Relaxed structures from a DFT study of interstitial O in GeAsSe (Pnna)

They can include metastable forms and reference structures, such as a clean host or a free molecule. Learned potentials proposed many of the starting structures, and made any amorphous part.

A periodic cell (As32Ge32OSe32, charge +1, atomic moments summing to 0.6 μB), relaxed in r2SCAN+rVV10:
97
Lattice="10.1717 10.1885 0 10.1717 -10.1885 0 10.1717 0 -11.9088" pbc="T T T"
Se 15.62 -1.593 -10.603
Se 20.742 -1.597 -10.615
Se 25.812 -1.591 -10.591
Se 12.353 1.604 -10.595
Se 17.442 1.608 -10.627
Se 22.541 1.606 -10.585
Se 27.633 1.589 -10.585
Se 20.743 8.589 -10.586
As 18.203 -4.24 -10.375
As 23.299 -4.206 -10.358
As 14.873 4.233 -10.366
As 19.958 4.246 -10.358
As 18.21 5.992 -10.372
As 14.863 -5.969 -10.322
As 19.965 -5.974 -10.348
As 13.126 -4.212 -10.326
Ge 11.465 0.006 -9.102
Ge 16.541 0.017 -9.137
Ge 21.629 0.002 -9.118
Ge 26.707 0.005 -9.098
Ge 19.295 -2.538 -8.974
Ge 18.85 2.561 -8.96
Ge 18.866 -7.635 -8.921
Ge 14.229 -2.535 -8.908
Ge 24.396 -2.536 -8.927
Ge 13.776 2.563 -8.943
Ge 23.932 2.56 -8.902
Ge 19.302 7.655 -8.928
Ge 16.541 5.116 -8.766
Ge 16.542 -5.082 -8.738
Ge 21.634 -5.082 -8.748
Ge 21.608 5.109 -8.725
As 8.05 -0.852 -7.498
As 18.211 -0.861 -7.541
As 23.299 -0.859 -7.507
As 13.146 -0.842 -7.494
As 9.801 0.889 -7.503
As 14.892 0.902 -7.523
As 19.949 0.891 -7.539
As 25.045 0.888 -7.495
Se 17.468 -6.664 -7.258
Se 15.666 -3.466 -7.252
Se 20.671 -3.503 -7.283
Se 12.389 3.529 -7.261
Se 17.458 3.528 -7.283
Se 15.641 6.703 -7.263
Se 10.523 -3.482 -7.24
Se 22.509 3.511 -7.243
Se 14.909 -6.632 -4.653
Se 20.015 3.601 -4.68
Se 12.949 6.666 -4.738
Se 13.09 -3.463 -4.618
Se 18.156 -3.472 -4.629
Se 9.793 3.546 -4.643
Se 7.804 -3.588 -4.5
As 20.711 -0.821 -4.453
As 17.335 0.812 -4.457
As 22.466 0.923 -4.479
Se 15.099 3.724 -4.524
As 10.56 -0.851 -4.383
As 15.596 -0.922 -4.392
As 5.53 -0.781 -4.431
As 12.303 0.898 -4.401
As 7.272 0.959 -4.411
Ge 13.86 5.195 -3.154
Ge 8.99 -5.064 -3.099
Ge 14.008 -5.056 -3.14
Ge 8.893 5.131 -3.14
Ge 11.25 -7.581 -3.033
Ge 11.687 -2.5 -2.956
Ge 16.751 -2.532 -2.951
Ge 6.146 2.609 -2.981
Ge 11.206 2.586 -2.986
Ge 11.614 7.681 -3.043
Ge 6.529 -2.381 -2.882
Ge 19.04 0.02 -2.852
Ge 3.822 0.104 -2.888
Ge 16.345 2.443 -2.942
Ge 13.963 0.023 -2.789
Ge 8.912 0.066 -2.785
As 12.344 -5.954 -1.54
As 10.628 -4.169 -1.509
As 15.659 -4.187 -1.515
As 5.08 -3.785 -1.464
As 17.717 3.887 -1.483
As 7.235 4.257 -1.526
As 12.273 4.258 -1.536
As 10.55 6.041 -1.544
Se 9.775 -8.525 -1.389
Se 2.93 -1.542 -1.43
O 16.195 4.857 -1.417
Se 7.996 -1.487 -1.258
Se 13.07 -1.543 -1.278
Se 18.161 -1.53 -1.309
Se 14.854 1.619 -1.295
Se 4.707 1.651 -1.337
Se 9.815 1.653 -1.296

A periodic cell (As16Ge16OSe16, charge +1, atomic moments summing to 0.6 μB), relaxed in r2SCAN+rVV10 with forces of up to 0.23 eV/Å left:
49
Lattice="10.1717 0 0 0 10.1885 0 0 0 11.9088" pbc="T T T"
Se 5.484 8.588 1.303
Se 2.163 1.623 1.368
Se 7.294 1.59 1.351
Se 0.414 8.57 1.358
As 4.739 4.199 1.589
As 9.825 4.204 1.634
As 2.98 5.921 1.568
As 8.094 5.95 1.587
Ge 1.295 10.186 2.841
Ge 6.387 10.162 2.823
Ge 3.632 2.535 3.005
Ge 8.694 2.539 3.028
Ge 4.066 7.63 2.956
Ge 9.166 7.617 3.02
Ge 1.33 5.085 3.228
Ge 6.401 5.09 3.183
As 4.714 0.855 4.427
As 9.787 0.862 4.439
As 2.969 9.283 4.407
As 8.04 9.282 4.435
Se 5.461 6.686 4.647
Se 2.244 3.488 4.699
Se 7.281 3.497 4.689
Se 0.363 6.64 4.717
Se 9.866 3.563 7.233
Se 2.902 6.671 7.231
As 2.176 0.951 7.444
Se 4.907 3.662 7.384
Se 7.771 6.529 7.378
As 0.421 9.36 7.426
As 7.259 0.933 7.51
As 5.513 9.383 7.487
Ge 9.001 5.101 8.781
Ge 3.771 5.164 8.81
Ge 1.086 2.591 8.906
Ge 1.486 7.683 8.859
Ge 6.178 2.489 9.04
Ge 6.531 7.773 8.995
Ge 3.802 0.073 9.068
Ge 8.932 10.18 9.066
As 2.112 4.267 10.389
As 0.417 6.066 10.366
Se 9.817 1.613 10.549
As 7.594 3.906 10.463
As 5.121 6.406 10.476
Se 2.861 8.675 10.544
Se 4.649 1.631 10.637
Se 8.059 8.615 10.602
O 6.499 5.278 10.775

A periodic cell (As16Ge16OSe16, charge -1, atomic moments summing to 0.5 μB), relaxed in r2SCAN+rVV10 with forces of up to 0.17 eV/Å left:
49
Lattice="10.1717 0 0 0 10.1885 0 0 0 11.9088" pbc="T T T"
Se 2.288 1.601 1.232
Se 5.746 8.545 1.317
As 3.184 5.656 1.391
O 2.6 8.332 1.417
Se 9.792 9.333 1.444
Se 7.185 1.654 1.496
As 4.907 3.991 1.638
As 9.774 4.159 1.597
As 8.094 5.951 1.603
Ge 1.807 9.697 2.229
Ge 3.929 7.654 2.622
Ge 6.372 10.141 2.928
Ge 3.621 2.451 3.017
Ge 1.397 5.075 3.007
Ge 8.713 2.519 3.113
Ge 9.04 7.71 3.056
Ge 6.406 5.108 3.247
As 9.832 0.723 4.33
Se 0.592 6.814 4.428
As 2.907 9.21 4.362
As 4.635 0.776 4.458
Se 2.204 3.525 4.604
Se 5.385 6.704 4.562
As 7.965 9.312 4.617
Se 7.387 3.585 4.758
Se 4.747 3.559 7.24
Se 9.823 3.56 7.221
Se 2.912 6.705 7.21
Se 7.977 6.671 7.181
As 2.18 0.982 7.438
As 7.247 0.96 7.443
As 0.449 9.392 7.415
As 5.502 9.387 7.435
Ge 3.816 5.139 8.726
Ge 8.912 5.152 8.718
Ge 6.593 7.69 8.835
Ge 1.054 2.616 8.898
Ge 6.15 2.605 8.921
Ge 1.52 7.715 8.865
Ge 3.827 0.066 9.043
Ge 8.929 0.053 9.008
As 2.116 4.309 10.334
As 7.214 4.323 10.336
As 0.395 6.064 10.312
As 5.477 6.064 10.306
Se 9.779 1.649 10.536
Se 8.058 8.608 10.472
Se 2.88 8.707 10.542
Se 4.714 1.659 10.56

A periodic cell (As32Ge32OSe32, charge -1, atomic moments summing to 0.5 μB), relaxed in r2SCAN+rVV10:
97
Lattice="10.1717 10.1885 0 10.1717 -10.1885 0 10.1717 0 -11.9088" pbc="T T T"
Se 12.411 1.613 -10.682
Se 15.899 -1.683 -10.628
Se 20.682 -1.65 -10.577
Se 22.554 1.518 -10.556
Se 17.497 1.585 -10.568
Se 25.78 -1.628 -10.512
As 23.513 5.695 -10.479
Se 19.975 9.32 -10.471
O 12.764 -1.852 -10.406
Se 27.489 1.569 -10.424
As 19.949 4.254 -10.357
As 15.028 -6.209 -10.257
As 19.92 -6.094 -10.267
As 18.207 -4.313 -10.281
As 23.282 -4.286 -10.339
As 14.891 4.188 -10.339
As 18.217 6.005 -10.316
Ge 11.975 -0.465 -9.626
Ge 14.115 -2.511 -9.235
Ge 21.601 -0.062 -9.093
Ge 16.606 -0.049 -9.105
Ge 26.637 -0.063 -8.953
Ge 13.78 2.494 -8.95
Ge 19.289 -2.604 -8.885
Ge 24.342 -2.615 -8.887
Ge 18.898 2.56 -8.913
Ge 21.733 5.114 -8.878
Ge 19.217 7.724 -8.854
Ge 18.815 -7.735 -8.788
Ge 23.927 2.464 -8.848
Ge 21.613 -5.176 -8.73
Ge 16.542 5.085 -8.731
Ge 16.542 -5.121 -8.622
Se 10.771 -3.326 -7.466
As 23.21 -0.97 -7.454
As 13.18 -0.88 -7.515
As 18.246 -0.883 -7.456
As 9.743 0.68 -7.515
As 14.919 0.855 -7.544
As 19.983 0.875 -7.489
As 24.937 0.787 -7.39
Se 15.59 -3.482 -7.306
As 7.901 -0.935 -7.286
Se 12.381 3.431 -7.259
Se 22.484 3.529 -7.282
Se 20.74 -3.554 -7.245
Se 17.494 3.522 -7.245
Se 15.579 6.626 -7.217
Se 17.483 -6.689 -7.126
Se 18.16 -3.528 -4.66
Se 14.871 -6.686 -4.649
Se 7.99 -3.524 -4.639
Se 13.062 -3.504 -4.634
Se 9.803 3.497 -4.633
Se 14.889 3.501 -4.623
Se 19.969 3.505 -4.631
Se 13.072 6.669 -4.623
As 5.489 -0.868 -4.404
As 10.574 -0.868 -4.407
As 15.626 -0.875 -4.42
As 20.733 -0.879 -4.399
As 7.232 0.884 -4.412
As 12.315 0.879 -4.404
As 17.377 0.868 -4.41
As 22.462 0.886 -4.413
Ge 13.967 -5.102 -3.152
Ge 8.887 -5.101 -3.133
Ge 8.912 5.108 -3.143
Ge 13.983 5.093 -3.126
Ge 11.206 -7.639 -2.964
Ge 16.735 -2.557 -3.02
Ge 6.588 -2.538 -2.978
Ge 11.656 -2.545 -2.967
Ge 16.303 2.546 -2.962
Ge 6.132 2.564 -2.986
Ge 11.226 2.557 -2.973
Ge 11.685 7.665 -2.957
Ge 3.808 0.018 -2.82
Ge 8.91 0.019 -2.811
Ge 13.979 0.005 -2.792
Ge 19.055 0.001 -2.81
As 15.643 -4.207 -1.566
As 12.302 -5.965 -1.531
As 10.556 -4.216 -1.535
As 7.222 4.24 -1.549
As 12.308 4.223 -1.525
As 17.388 4.223 -1.519
As 10.578 5.991 -1.534
As 15.658 5.988 -1.537
Se 9.764 -8.582 -1.31
Se 8.028 -1.591 -1.333
Se 13.061 -1.579 -1.301
Se 18.13 -1.598 -1.341
Se 2.886 -1.521 -1.3
Se 4.714 1.621 -1.329
Se 9.804 1.606 -1.309
Se 14.893 1.59 -1.293

A periodic cell (As16Ge16OSe16, charge +2), relaxed in HSE06 with forces of up to 0.21 eV/Å left:
49
Lattice="10.1717 0 0 0 10.1885 0 0 0 11.9088" pbc="T T T"
Se 0.296 8.589 1.178
Se 2.139 1.676 1.266
Se 7.022 1.504 1.411
Se 5.209 8.625 1.431
As 9.557 4.117 1.468
As 2.833 5.9 1.534
As 7.873 5.899 1.501
As 4.576 4.191 1.618
Ge 0.976 0.139 2.577
Ge 9.152 7.492 2.84
Ge 6.239 10.101 2.948
Ge 8.474 2.515 2.972
Ge 1.003 5.105 3.002
Ge 3.916 7.485 3.036
Ge 3.403 2.614 3.066
Ge 6.24 5.1 3.18
O 0.207 6.524 3.772
As 2.722 9.415 4.089
As 9.629 0.851 4.349
As 8.046 9.14 4.383
As 4.519 0.913 4.541
Se 7.093 3.469 4.647
Se 1.897 3.616 4.614
Se 5.356 6.676 4.711
Se 1.076 8.427 5.614
Se 8.139 6.602 7.137
Se 9.941 3.437 7.3
As 7.25 0.835 7.36
Se 4.624 3.348 7.391
Se 3.018 6.526 7.369
As 5.527 9.242 7.45
As 2.496 1.077 7.618
As 0.855 9.438 7.757
Ge 9.014 5.078 8.695
Ge 6.688 7.529 8.76
Ge 6.244 2.48 8.91
Ge 3.866 4.987 8.919
Ge 1.132 2.56 9.02
Ge 8.872 10.172 8.957
Ge 1.733 7.533 9.055
Ge 4.039 10.154 9.191
As 7.354 4.181 10.273
As 5.652 5.925 10.305
As 0.415 5.963 10.38
Se 8.129 8.498 10.387
Se 9.878 1.404 10.528
As 2.138 4.214 10.514
Se 5 1.495 10.664
Se 3.072 8.602 10.675

A periodic cell (As16Ge16OSe16, charge +1, net moment 1 μB), relaxed in HSE06 with forces of up to 0.21 eV/Å left:
49
Lattice="10.1717 0 0 0 10.1885 0 0 0 11.9088" pbc="T T T"
Se 0.411 8.609 1.212
Se 7.138 1.592 1.303
Se 2.141 1.667 1.327
Se 5.35 8.629 1.308
As 9.684 4.15 1.446
As 7.966 5.904 1.423
As 2.896 5.988 1.522
As 4.604 4.244 1.582
Ge 1.186 0.05 2.726
Ge 9.197 7.514 2.794
Ge 6.32 10.164 2.803
Ge 8.6 2.521 2.918
Ge 3.471 2.644 3.038
Ge 1.091 5.173 3.002
Ge 3.993 7.628 2.966
Ge 6.324 5.122 3.103
O 0.215 6.544 3.778
As 9.697 0.849 4.341
As 8.071 9.18 4.295
As 2.873 9.377 4.299
As 4.639 0.939 4.415
Se 7.232 3.529 4.576
Se 1.99 3.677 4.607
Se 5.442 6.716 4.601
Se 0.579 8.288 5.817
Se 8.049 6.585 7.208
Se 4.606 3.35 7.33
Se 9.882 3.428 7.303
As 7.225 0.799 7.408
Se 2.933 6.55 7.358
As 5.489 9.223 7.463
As 2.331 0.953 7.605
As 0.668 9.346 7.865
Ge 8.963 5.049 8.734
Ge 6.616 7.53 8.837
Ge 6.173 2.471 8.892
Ge 3.82 4.974 8.857
Ge 1.066 2.515 9.018
Ge 1.681 7.5 9.114
Ge 8.795 10.171 9.081
Ge 3.954 10.126 9.169
As 7.285 4.145 10.293
As 5.569 5.88 10.32
As 0.389 5.897 10.422
As 2.129 4.164 10.48
Se 8.032 8.49 10.496
Se 4.878 1.511 10.627
Se 9.789 1.47 10.592
Se 3.092 8.544 10.69

A periodic cell (As16Ge16OSe16), relaxed in HSE06 with forces of up to 0.18 eV/Å left:
49
Lattice="10.1717 0 0 0 10.1885 0 0 0 11.9088" pbc="T T T"
As 4.856 4.556 1.226
Se 7.401 1.35 1.3
Se 5.435 8.505 1.286
Se 1.913 1.44 1.39
Se 0.283 8.526 1.362
As 2.852 6.017 1.451
As 9.804 4.068 1.627
As 8.154 5.869 1.569
O 4.513 2.929 1.805
Ge 6.355 10.058 2.795
Ge 3.991 7.581 2.924
Ge 1.131 10.048 2.915
Ge 3.433 2.193 2.993
Ge 8.621 2.417 3.015
Ge 9.139 7.524 3.035
Ge 1.34 5.024 3.105
Ge 6.373 5.144 3.087
As 4.636 0.671 4.42
As 2.866 9.139 4.425
As 9.652 0.751 4.51
Se 7.072 3.406 4.521
As 7.946 9.151 4.452
Se 2.433 3.579 4.609
Se 0.453 6.586 4.633
Se 5.434 6.686 4.596
Se 9.809 3.529 7.23
Se 8.021 6.735 7.194
Se 4.723 3.525 7.285
Se 2.933 6.725 7.253
As 2.167 0.938 7.511
As 7.242 0.957 7.503
As 0.436 9.37 7.491
As 5.505 9.397 7.479
Ge 3.811 5.132 8.74
Ge 8.899 5.14 8.684
Ge 6.615 7.699 8.848
Ge 1.034 2.604 8.911
Ge 1.525 7.692 8.907
Ge 6.127 2.591 8.958
Ge 8.915 0.05 9.071
Ge 3.832 0.052 9.102
As 2.105 4.302 10.323
As 7.233 4.316 10.308
As 0.375 6.028 10.286
As 5.506 6.046 10.271
Se 8.021 8.624 10.527
Se 4.718 1.631 10.607
Se 9.78 1.661 10.557
Se 2.934 8.634 10.568

A periodic cell (As16Ge16OSe16, charge +2), relaxed in DD-RSH-CAM:
49
Lattice="10.1717 0 0 0 10.1885 0 0 0 11.9088" pbc="T T T"
Se 0.302 8.58 1.181
Se 2.129 1.676 1.263
Se 7.018 1.499 1.407
Se 5.209 8.617 1.425
As 9.554 4.109 1.464
As 2.823 5.907 1.527
As 7.87 5.896 1.498
As 4.566 4.195 1.621
Ge 0.975 0.135 2.58
Ge 9.161 7.478 2.844
Ge 6.228 10.099 2.946
Ge 8.462 2.513 2.977
Ge 0.994 5.11 3.005
Ge 3.915 7.484 3.032
Ge 3.393 2.612 3.069
Ge 6.238 5.1 3.187
O 0.202 6.515 3.746
As 2.728 9.412 4.096
As 9.63 0.853 4.36
As 8.045 9.137 4.381
As 4.514 0.917 4.563
Se 1.897 3.626 4.624
Se 7.098 3.478 4.664
Se 5.354 6.684 4.712
Se 1.081 8.423 5.613
Se 8.134 6.591 7.131
As 7.255 0.84 7.339
Se 9.931 3.431 7.293
Se 4.642 3.35 7.382
Se 3.026 6.52 7.366
As 5.528 9.246 7.44
As 2.503 1.086 7.607
As 0.86 9.444 7.753
Ge 9.017 5.075 8.698
Ge 6.694 7.535 8.762
Ge 6.251 2.475 8.912
Ge 3.878 4.983 8.918
Ge 1.127 2.561 9.017
Ge 8.872 10.179 8.953
Ge 1.742 7.531 9.055
Ge 4.038 10.151 9.191
As 7.354 4.183 10.28
As 5.654 5.935 10.316
As 0.413 5.969 10.39
Se 8.143 8.499 10.389
Se 9.878 1.405 10.53
As 2.138 4.217 10.512
Se 4.992 1.498 10.662
Se 3.071 8.602 10.681

A periodic cell (As16Ge16OSe16, charge +1, net moment 1 μB), relaxed in DD-RSH-CAM:
49
Lattice="10.1717 0 0 0 10.1885 0 0 0 11.9088" pbc="T T T"
Se 0.41 8.603 1.211
Se 7.134 1.595 1.3
Se 2.136 1.67 1.326
Se 5.353 8.625 1.304
As 9.682 4.146 1.443
As 7.963 5.904 1.422
As 2.891 5.985 1.518
As 4.603 4.241 1.574
Ge 1.184 0.047 2.722
Ge 9.206 7.502 2.801
Ge 6.324 10.161 2.8
Ge 8.592 2.522 2.923
Ge 3.463 2.65 3.042
Ge 1.081 5.181 3.005
Ge 3.996 7.625 2.961
Ge 6.32 5.12 3.108
O 0.218 6.542 3.749
As 9.692 0.841 4.346
As 8.068 9.167 4.311
As 2.874 9.373 4.303
As 4.636 0.935 4.42
Se 7.235 3.537 4.592
Se 1.985 3.688 4.616
Se 5.442 6.721 4.605
Se 0.578 8.285 5.817
Se 8.046 6.577 7.203
Se 4.62 3.354 7.318
Se 9.877 3.429 7.301
As 7.234 0.807 7.39
Se 2.939 6.542 7.353
As 5.497 9.227 7.463
As 2.333 0.959 7.589
As 0.671 9.35 7.859
Ge 8.965 5.05 8.737
Ge 6.62 7.526 8.842
Ge 6.175 2.47 8.892
Ge 3.832 4.971 8.855
Ge 1.063 2.517 9.017
Ge 1.688 7.496 9.112
Ge 8.794 10.173 9.08
Ge 3.949 10.127 9.166
As 7.281 4.15 10.3
As 5.565 5.887 10.339
As 0.394 5.899 10.43
As 2.135 4.163 10.482
Se 8.033 8.491 10.502
Se 4.871 1.514 10.625
Se 9.789 1.473 10.594
Se 3.089 8.546 10.692

A periodic cell (As16Ge16OSe16), relaxed in DD-RSH-CAM with forces of up to 0.10 eV/Å left:
49
Lattice="10.1717 0 0 0 10.1885 0 0 0 11.9088" pbc="T T T"
As 4.853 4.536 1.23
Se 7.394 1.353 1.298
Se 5.434 8.505 1.284
Se 1.916 1.441 1.385
As 2.857 6.011 1.441
Se 0.283 8.53 1.357
As 9.805 4.066 1.621
As 8.154 5.869 1.559
O 4.503 2.939 1.822
Ge 6.354 10.056 2.796
Ge 3.994 7.577 2.924
Ge 1.133 10.049 2.912
Ge 3.437 2.198 2.985
Ge 8.619 2.417 3.014
Ge 9.143 7.523 3.031
Ge 1.343 5.022 3.102
Ge 6.375 5.144 3.087
As 4.635 0.677 4.421
As 2.867 9.139 4.428
As 9.654 0.753 4.514
Se 7.077 3.408 4.526
As 7.949 9.15 4.454
Se 2.439 3.579 4.606
Se 0.458 6.586 4.63
Se 5.438 6.687 4.598
Se 9.803 3.526 7.23
Se 8.018 6.736 7.194
Se 4.722 3.526 7.285
Se 2.937 6.727 7.251
As 2.166 0.941 7.506
As 7.243 0.956 7.497
As 0.435 9.37 7.486
As 5.503 9.395 7.475
Ge 3.81 5.133 8.741
Ge 8.897 5.14 8.684
Ge 1.03 2.605 8.913
Ge 1.527 7.693 8.905
Ge 6.616 7.7 8.853
Ge 6.125 2.59 8.958
Ge 8.914 0.05 9.072
Ge 3.831 0.051 9.102
As 2.101 4.305 10.329
As 7.233 4.314 10.314
As 0.371 6.033 10.291
As 5.504 6.045 10.28
Se 8.022 8.626 10.531
Se 4.72 1.627 10.608
Se 9.778 1.659 10.562
Se 2.935 8.632 10.569
